DFT results

monoclinic Ba2GeSe4 in P2_1/m by r2SCAN+rVV10 → average volume per atom 30.7 Å3/atom; vs experimental value: volume = 30.72 Å³/atom (diffraction)
orthorhombic KNa2NiSi3 in Cmcm by r2SCAN+rVV10 → average volume per atom 23.0 Å3/atom